Computed values

| Compound | Space group | System | measured | Functional | Result |
|---|---|---|---|---|---|
| MgCuPCl | P4/mmm | - | - | PBE | crystal density 3.605 g/cc; avg. NN distance rNN 2.445 Å; lattice parameter a 3.812 Å; unit cell dimension c 4.891 Å; mean distance between the chlorine site and the 6 closest atoms 2.612 Å |
| half-Heusler VNiAs | F-43m | - | - | PBEsol | crystal density 7.205 g/cc; avg. NN distance rNN 2.399 Å; lattice parameter a 5.541 Å; mean distance between the arsenic site and the 4 closest atoms 2.399 Å |
| tetragonal TaHfN | P4/nmm | - | - | r2SCAN | crystal density 14.32 g/cc; avg. NN distance rNN 2.195 Å; lattice parameter a 3.112 Å; unit cell dimension c 8.942 Å; mean first-shell distance at the Hf site 2.201 Å |
| tetragonal barium oxide (BaO) | P4/nmm | - | BaO (halite, Fm-3m): density = 6.09 g/cm³ (calculated from molar volume) | r2SCAN+rVV10 | crystal density 6.446 g/cc; avg. NN distance rNN 2.581 Å; lattice parameter a 4.645 Å; unit cell dimension c 3.661 Å; mean distance between the barium site and the 4 closest atoms 2.581 Å |
| wurtzite AlP | P63mc | - | AlP (cubic, F-43m): density = 2.4 g/cm³ (300 K) | LDA | crystal density 2.401 g/cc; avg. NN distance rNN 2.350 Å; lattice parameter a 3.833 Å; unit cell dimension c 6.298 Å; mean distance between the phosphorus site and the 4 closest atoms 2.352 Å |
| rhombohedral InAlPSb | R3m | - | - | PBE | crystal density 4.366 g/cc; avg. NN distance rNN 2.585 Å; lattice parameter a 4.264 Å; unit cell dimension c 21.35 Å; mean distance between the aluminum site and the 4 closest atoms 2.575 Å |
| cubic europium titanate | - | +0.5% biaxial strain in the (001) plane | unstrained EuTiO3 (perovskite type, Pm-3m): density = 6.952 g/cm³ (X-ray cell volume) | PBEsol | crystal density 7.002 g/cc; avg. NN distance rNN 2.102 Å; shortest Eu–X distance (X in the first shell) 2.746 Å; maximum first-shell bond length around europium 2.756 Å; out-of-plane strain normal to (001) -0.292 % |
| Heusler ScAg₂In | - | - | a = 6.72 Å (diffraction) | PBEsol | crystal density 8.377 g/cc; avg. NN distance rNN 2.891 Å; lattice parameter a 6.677 Å; mean distance between the scandium site and the 8 closest atoms 2.891 Å |
| tetragonal BaMnPb₂ | I4/mmm | - | - | PBEsol | crystal density 8.086 g/cc; avg. NN distance rNN 3.058 Å; lattice parameter a 4.573 Å; unit cell dimension c 23.83 Å; mean first-shell distance at the Pb site 3.253 Å |
| orthorhombic In₂Sb₂SeSTe₄ | Imm2 | - | - | PBEsol | crystal density 6.549 g/cc; avg. NN distance rNN 2.926 Å; lattice parameter a 4.230 Å; lattice constant b 6.051 Å; unit cell dimension c 21.69 Å; mean distance between the indium site and the 6 closest atoms 3.025 Å |
| Ti4PdPt3Si4 | P-43m | - | - | PBEsol | crystal density 8.330 g/cc; avg. NN distance rNN 2.519 Å; lattice parameter a 5.833 Å; mean distance between the silicon site and the 4 closest atoms 2.526 Å |
| orthorhombic Ag₂CuBi | Pmm2 | - | - | PBE | crystal density 10.21 g/cc; avg. NN distance rNN 2.853 Å; lattice parameter a 4.613 Å; lattice constant b 6.043 Å; unit cell dimension c 5.698 Å; mean distance between the bismuth site and the 12 closest atoms 3.120 Å |